DFT results

At the LDA level, a neutral Ge antisite on the Pd site (GePd) (site 1 of 2) in PdNiGe (Pmn21) (24-atom supercell, referenced to the pure elements) (remark: doubtful: it includes the strain energy of another functional's geometry) shows a ΔEf of 1.67 eV.
According to r2SCAN+D3(BJ), a sheet of HfZr2TaS8 (P2) (1 layer thick) has a work function of 5.31 eV.
According to RPBE, Ce substituting for In (CeIn) in yttrium indium oxide (R3c) (doped with 12.5% cerium) (remark: doubtful: the moment doesn't fit the electron count, so bands are partly filled on this k-mesh) has a net spin magnetisation per cell of 0.600 Bohr magnetons and a maximum local spin moment of 0.565 Bohr magnetons.
According to SevenNet-0 (machine-learned potential), the B2 SrCd (110) surface (thickness t = 14.0 Å) has a surface energy of 0.26 J/m².
At the PBE level, the Ti3CN2 (10-10) surface (P-3m1) (thickness t = 10.5 Å) shows an electronic density of states near the Fermi level (within about 0.2 eV) of 0.394 states/eV per atom.
Experiment gives As (Cmce) a volume of 22.13 Å³/atom (diffraction). According to r2SCAN+D3(BJ), black arsenic has a volume of 23.3 Å³/atom.
According to PBEsol, the (110) surface of HfTiO4 (I41md) (9.4 Å film) has an average nearest-neighbor distance of 1.893 Å, a vertical distance between the film's topmost and bottommost nuclei of 9.048 Å and a separation of the closest pair of atoms of 1.804 Å.
At the PBEsol level, YSc (P-6m2) (under -2.4% of biaxial strain in the (0001) plane) shows a lattice parameter along the a axis of 3.363 Å and a unit cell dimension c of 5.402 Å.
At the r2SCAN level, Pd substituting for Ru (PdRu) in RuGe (Pm-3m) (substitution level 1/16) shows a calculated electronic gap between occupied and empty levels of 0.000 eV.
At the rVV10 level, a neutral O vacancy defect (VO) in orthorhombic lead(II) oxide (32-atom simulation cell) shows a mean radial displacement of the defect's first coordination shell (positive outward) of -0.059 Å and a largest host-atom relaxation distance of 0.267 Å.
At the PBE level, SnCSi10 (Pm) shows a theoretical density of 2.934 g cm⁻³, an average nearest-neighbor distance of 2.236 Å, a mean interatomic distance between tin and its 4 nearest neighbouring atoms of 2.579 Å and a mean interatomic distance between carbon and its 4 nearest neighbouring atoms of 2.039 Å.
At the r2SCAN+rVV10 level, a sheet of CdI2-type hafnium disulfide (1 layer thick) (remark: doubtful: it includes the strain energy of another functional's geometry) shows a formation enthalpy of -1.82 eV per atom.